Computed values

With PET-OMat-S (machine-learned potential), we obtain for Ru3Nb2N5 (R-3m, No. 166) a lowest optical phonon frequency at Γ (imaginary shown as negative) of -325.4 cm-1. Calculations on Zn4SnSiO8 (F-43m, No. 216) with HSEsol yield a calculated direct band gap of 3.222 eV. With PBE+D3(BJ), we obtain for NbWMo2S8 (Cm, No. 8) (at a pressure of 3 GPa) a length of lattice vector a of 23.84 angstrom, a lattice constant b of 3.165 angstrom, a c-axis lattice parameter of 5.486 angstrom, a calculated density of 5.979 g cm⁻³, an average nearest-neighbor distance of 2.399 angstrom and a smallest first-neighbour distance of molybdenum of 2.395 angstrom. With r2SCAN, we obtain for Sc4InAlN6 (C2/m) (-1% uniaxial strain along [001]) a lowest optical phonon frequency at Γ (imaginary shown as negative) of 132.1 cm-1, an average high-frequency dielectric constant of 8.140 and a mean long-wavelength refractive index of 2.853. Calculations on Fe5Mo3 (Im-3m, No. 229) with PW91 yield a DOS within ~0.2 eV of EF of 1.122 states/eV per atom, a spin polarisation in the vicinity of the Fermi level of 40.91 % and a maximum site-projected spin moment of 2.413 Bohr magnetons. With PBEsol, we obtain for MnP-type PtGe (Pnma) an average volume per atom of 16 Å³ per atom. When it is measured, the volume is 16.08 Å³/atom (diffraction). With PBEsol, we obtain for MgZnGe2O6 (R3, No. 146) (ε_biax = +3% in the (0001) plane) a length of lattice vector a of 5.119 angstrom, a c-axis lattice parameter of 13.57 angstrom, a calculated density of 5.354 g cm⁻³, an average nearest-neighbor distance of 1.935 angstrom, a smallest first-neighbour distance of zinc of 2.015 angstrom and a maximum distance from Zn to its first-shell neighbors of 2.015 angstrom. Calculations on TaMnSi (P-62m, No. 189) with r²SCAN+rVV10 yield a DOS within ~0.2 eV of EF of 0.842 states/eV per atom, a spin polarisation in the vicinity of the Fermi level of -54.63 % and a maximum site-projected spin moment of 2.390 Bohr magnetons. Calculations on Ta3W2C5 (R-3m) (+5.4% shear strain between [1-100] and [11-20]) with LDA yield a DOS within ~0.2 eV of EF of 0.338 states/eV per atom. With PBEsol, we obtain for PdIrGe (P63/mmc) an average volume per atom of 14 Å³ per atom. With r2SCAN, we obtain for HfWO4 (P21/c) (+1% uniaxial strain along [010]) a DOS within ~0.4 eV of EF of 0.549 states/eV per atom. With PBEsol, we obtain for TaSi4C5 (Imm2, No. 44) a formation energy of 0.0 eV per atom. Calculations on W3MoO12 (P4, No. 75) with PBE0@PBE yield a calculated direct band gap of 2.979 eV. Calculations on InGa2AlAs4 (Cm) (+1.5% uniaxial strain along [001]) with TASK yield a harmonic average of the effective mass of holes over crystal directions of 0.191 m₀. Calculations on In4Ga2P5As (Pm) with HSE06@PBE yield a calculated direct band gap of 1.001 eV. With LDA, we obtain for Ru2B3 (P6_3/mmc, No. 194) an average volume per atom of 9 Å³ per atom. As measured, it has a volume of 9.36 Å³/atom (diffraction).